With PBEsol, we obtain for rock-salt SrS (Fm-3m) a reciprocal of the direction-averaged inverse hole effective mass of 0.503 mₑ. With PBEsol, we obtain for trigonal Ba3SrTa2O9 (P-3m1, #164) ((11-20)-plane biaxial strain: +2%) a reciprocal of the direction-averaged inverse hole effective mass of 1.681 mₑ, an E_strained − E_unstrained of 6.277 meV atom⁻¹ and an average of the two in-plane principal stresses (tension taken as positive) of 3.322 GPa. With vdW-DF-cx, we obtain for Ba2SrTi3O9 (Amm2) (remark: doubtful) a reciprocal of the direction-averaged inverse hole effective mass of 1.368 mₑ. Calculations on cubic strontium hafnium oxide (Pm-3m, #221) (P = 4 GPa) with rSCAN (remark: doubtful) yield a reciprocal of the direction-averaged inverse hole effective mass of 1.225 mₑ. With r2SCAN, we obtain for MgPbO2 (P4mm) a reciprocal of the direction-averaged inverse hole effective mass of 1.526 mₑ. With PBEsol, we obtain for AgCuO (P4322) (remark: doubtful: the gap is so narrow that the bands may be inverted) a reciprocal of the direction-averaged inverse hole effective mass of 0.518 mₑ. Calculations on trigonal ordered Sc0.5In0.5N (P3m1, #156) with PBE (remark: doubtful) yield a reciprocal of the direction-averaged inverse hole effective mass of 0.586 mₑ. With PBE, we obtain for monoclinic Sr2ScTaO6 (C2/m, #12) (remark: doubtful) a reciprocal of the direction-averaged inverse hole effective mass of 2.012 mₑ. Calculations on tetragonal ordered Rb0.5Na0.5H (P4/mmm, #123) with WC (remark: doubtful) yield a reciprocal of the direction-averaged inverse hole effective mass of 0.863 mₑ. Calculations on Zn3SeTe2 (I-4m2) (+2.4% uniaxial strain along [001]) with LDA yield a reciprocal of the direction-averaged inverse hole effective mass of 0.162 mₑ. Calculations on delafossite copper aluminum dioxide (R-3m, #166) with PBE (remark: doubtful) yield a reciprocal of the direction-averaged inverse hole effective mass of 2.302 mₑ. Experimentally, it has a hole mass of 0.6 m_e (delafossite 3R, single crystal, in the basal plane, 300 K, ARPES). Calculations on RbKO (P4/nmm) with revPBE+D3(BJ) (remark: doubtful) yield a reciprocal of the direction-averaged inverse hole effective mass of 3.817 mₑ. With r2SCAN, we obtain for trigonal ordered In0.5Ga0.5P (P3m1, #156) a reciprocal of the direction-averaged inverse hole effective mass of 0.207 mₑ. With r²SCAN+rVV10, we obtain for monoclinic As2Se3 (diarsenic triselenide) (C2/m, #12) (remark: doubtful) a reciprocal of the direction-averaged inverse hole effective mass of 0.704 mₑ. Calculations on monoclinic HfSn2TiO8 (C2/m, #12) with PBEsol yield a reciprocal of the direction-averaged inverse hole effective mass of 1.686 mₑ, a VRH shear modulus G of 97.70 GPa, an isotropic Young's modulus in the Voigt–Reuss–Hill (VRH) scheme of 253.2 GPa, a VRH Poisson's ratio of 0.296 and a longitudinal wave velocity of the polycrystalline aggregate of 6.967 km s⁻¹. Calculations on Na4Br3Cl (Pm-3m) with GLLB-SC yield a reciprocal of the direction-averaged inverse hole effective mass of 1.276 mₑ. With r²SCAN+D3(BJ), we obtain for WMoS2Se2 (P-3m1) a reciprocal of the direction-averaged inverse hole effective mass of 1.104 mₑ. Calculations on orthorhombic NaMgHBr2 (Pmmm, #47) with PW91 yield a reciprocal of the direction-averaged inverse hole effective mass of 1.207 mₑ. With PBEsol, we obtain for tetragonal KYTi2O6 (P4/mmm, #123) a reciprocal of the direction-averaged inverse hole effective mass of 1.371 mₑ. Calculations on SiO2 (P6222) (+1.5% uniaxial strain along [1-100]) with PBE (remark: doubtful) yield a reciprocal of the direction-averaged inverse hole effective mass of 2.535 mₑ. Calculations on cubic Ca6ZrO8 (Fm-3m, #225) with PBE (remark: doubtful) yield a reciprocal of the direction-averaged inverse hole effective mass of 1.355 mₑ. With PBE+D3(BJ), we obtain for Nb2O5 (P21/m) (-1.2% uniaxial strain along [100]) a reciprocal of the direction-averaged inverse hole effective mass of 4.088 mₑ, an E_strained − E_unstrained of 1.003 meV atom⁻¹ and a uniaxial stress (tension positive) of -1.867 GPa. With mBJ, we obtain for orthorhombic CdHg2Zn2S5 (Imm2, #44) ((010)-plane biaxial strain: +0.75%) a reciprocal of the direction-averaged inverse hole effective mass of 0.536 mₑ. Calculations on monoclinic Sn2Ge2SeTe3 (Cm, #8) (+1.6% axial strain along [001] at fixed cross-section) with AM05 (remark: doubtful) yield a reciprocal of the direction-averaged inverse hole effective mass of 0.319 mₑ.